DFT results

Within SCAN, A15 V3Pd [Pm-3n] is found to have an average volume per atom of 13.4 Å3/atom. Experimentally, it has a volume of 13.96 Å³/atom (diffraction). Ti₃MoAl₂ [P4/mmm] (on the lattice of Ti3MoGa2) was studied in HISS, where its DOS within ~0.2 eV of E_F equals 0.359 states/eV per atom.